At the PBE level, Al4PAs3 in Fmm2 shows a volume of 22.9 Å³ per atom.
According to rVV10, SnGe3TeSe3 in Pm has a formation energy of -0.26 eV per atom.
At the PBE0@PBE level, ordered GaTe0.5Se0.5 in P-6m2 shows a calculated smallest direct gap of 1.353 eV. When GaTe0.5Se0.5 (alloy, monoclinic, C2/m) is measured, the band gap is 1.8 eV (nanostructure, photoluminescence).
According to PBE, layered LiCoO2 in R-3m has a lattice constant a of 2.848 Å, a lattice constant c of 14.01 Å, a density of 4.956 g/cm³, a mean distance to the nearest neighbour of 1.977 Å, a shortest distance from O to its first shell of neighbours of 1.933 Å and a longest distance from O to its first shell of neighbours of 2.107 Å. As measured, LiCoO2 (R-3m) has a = 2.818, c = 14.066 Å (diffraction) and a density of 5.05 g/cm³ (layered rhombohedral).
At the HSEsol level, Al3GaB2As6 in Cm (biaxially strained by -0.5% in the (001) plane) shows a calculated band gap of 1.00 eV.
According to PET-OMat-S (machine-learned potential), Mg2STe in P3m1 has a lowest optical phonon at the zone centre (negative if imaginary) of 59.42 cm⁻¹.
According to PBEsol, ordered Sn0.2Si0.8C in P3m1 has a bulk modulus of 198 GPa.
According to r2SCAN, Mg3ZnO4 in R-3m (-0.5% uniaxial strain along [11-20]) has an energy relative to the unstrained cell of 0.216 meV/atom and a uniaxial stress, positive in tension of -1.491 GPa.
At the PET-OMat-S (machine-learned potential) level, TiMoCSi in R3m shows a formation energy of -0.44 eV per atom.
At the optB88-vdW level, SnHfS3Se in P3m1 (+2.4% axial strain in the [1-100] direction) shows a hole mass (harmonic mean over directions) of 0.318 m_e.
At the r²SCAN+rVV10 level, a sheet of PbAsSe shows an electron affinity of 5.03 eV.
At the r2SCAN level, NiCoNbY in Amm2 (P = 6 GPa) shows a volume of 15.8 Å³ per atom.